First-principles data

## SbVTe4 (Pmn21, #31), -1% isotropic strain within the (001) plane
PBE+D3(BJ) results
lattice constant a: 3.571 Å
lattice constant b: 6.379 Å
lattice constant c: 13.73 Å
density: 7.252 g/cm³
mean distance to the nearest neighbour: 2.772 Å
shortest distance from Te to its first shell of neighbours: 2.699 Å

## Co9Mo (P-6m2, #187), using the MoRh9 cell parameters
DFT (PBEsol) results
net magnetic moment: 1.53 μB/atom

## ordered Sn0.125Si0.875 (P3m1, #156), using the GeSi7 cell parameters
PET-MAD-S 1.6 (machine-learned potential) results
remark: without LO-TO splitting
highest zone-center phonon frequency: 530 cm-1

## InSc6YN8 (C2/m, #12), -1.5% isotropic strain within the (001) plane
PET-OMAD-S (machine-learned potential) results
energy relative to the unstrained cell: 7.067 meV/atom
mean in-plane stress, positive in tension: -6.617 GPa

## t-ZrO2, ε = +3% along [001], all other strain components zero
GW (G0W0 from PBE) results
computed smallest direct gap: 5.728 eV
observed: ZrO2 (tetragonal, P42/nmc): smallest direct gap 5.87 eV (film, nanostructure, 5 nm layers in Al2O3 nanolaminate, Al2O3 absorption subtracted, optical transmission and reflection)

## cubic SrTiO3 (Pm-3m), +3% biaxial strain in the (001) plane
DFT (PBEsol) results
lowest optical phonon at the zone centre (negative if imaginary): -228.3 cm⁻¹
mean electronic relative permittivity: 6.438
observed: unstrained SrTiO3 (perovskite, Pm-3m): electronic permittivity 5.2

## PdLi2O2 (Immm, #71)
DFT (PBE) results
lowest optical phonon at the zone centre (negative if imaginary): 209.8 cm⁻¹
mean electronic relative permittivity: 5.394

## ordered InAl0.5Ga0.5O3 (R3, #146)
DFT (PBEsol) results
formation energy: -2.07 eV/atom

## ordered Y3Al0.5Ga0.5N4 (C2/m, #12)
SevenNet-l3i5 (machine-learned potential) results
volume: 13.4 Å³/atom

## In3PAs2 (C2), C2 order with 56% unlike pairs
DFT (PBE) results
formation energy: -0.24 eV/atom

## MoTiSr3O7 (I4mm, #107), +1% isotropic strain within the (100) plane
DFT (PBE) results
lattice constant c: 20.98 Å
density: 5.271 g/cm³
mean distance to the nearest neighbour: 2.138 Å
shortest distance from O to its first shell of neighbours: 1.958 Å
longest distance from O to its first shell of neighbours: 2.103 Å
strain normal to the (100) plane: -0.562 %

## ordered SrHf0.5Zr0.5O3 (P4/mmm, #123)
DFT (PBE) results
computed band gap: 3.51 eV

## HfBaO2 (R3m, #160)
DFT (LDA) results
remark: doubtful
density of states within about 0.2 eV of the Fermi level: 0.287 states/eV per atom

## ordered Al0.5In0.5CuO2 (P-3m1, #164), (0001)-plane biaxial strain: -2.4%, cell clamped out of plane
DFT (PBEsol) results
energy relative to the unstrained cell: 14.25 meV/atom
mean in-plane stress, positive in tension: -7.677 GPa

## Ga2Ta3 (P4/mbm, #127), +2% isotropic strain within the (110) plane
DFT (r2SCAN) results
volume: 16.9 Å³/atom

## Cd2AsI (R3m, #160)
PBE+D3(BJ) results
lowest optical phonon at the zone centre (negative if imaginary): 28.67 cm⁻¹

## GeHfO4 (P21)
DFT (r2SCAN) results
remark: doubtful: it includes the strain energy of another functional's geometry
formation energy: -2.63 eV/atom

## CuPt-ordered InAlP2 (R3m), +1.5% uniaxial strain along [11-20]
DFT (PBE) results
lattice constant a: 4.049 Å
lattice constant c: 19.83 Å
density: 3.571 g/cm³
mean distance to the nearest neighbour: 2.429 Å
shortest distance from In to its first shell of neighbours: 2.530 Å
longest distance from In to its first shell of neighbours: 2.582 Å

## Cu3Au-type Zn3Ti
DFT (PBE) results
volume: 15.0 Å³/atom
observed: volume 15.20 Å³/atom (diffraction)

## Sn2Sr2As3Cl3 (Cm, #8)
rev-vdW-DF2 results
lattice constant a: 15.67 Å
density: 4.462 g/cm³
β of the conventional cell: 113.3 °

## TaBiBa2O6 (P4/mmm, #123)
vdW-DF2 results
density of states within about 0.2 eV of the Fermi level: 0.090 states/eV per atom

## Hg2MgZnS4 (P3m1), P3m1 order with 30% unlike pairs
DFT (PBEsol) results
volume: 23.1 Å³/atom

## CdZnS2 (R3m)
DFT (PBEsol) results
density: 4.588 g/cm³
mean distance to the nearest neighbour: 2.370 Å
lattice constant a: 3.939 Å
lattice constant c: 19.55 Å
mean distance from the S site to its 4 nearest neighbours: 2.426 Å

## NiAuSi4 (P4/mmm), at 6 GPa
DFT (PBE) results
lattice constant a: 3.846 Å
lattice constant c: 6.180 Å
density: 6.684 g/cm³
mean distance to the nearest neighbour: 2.393 Å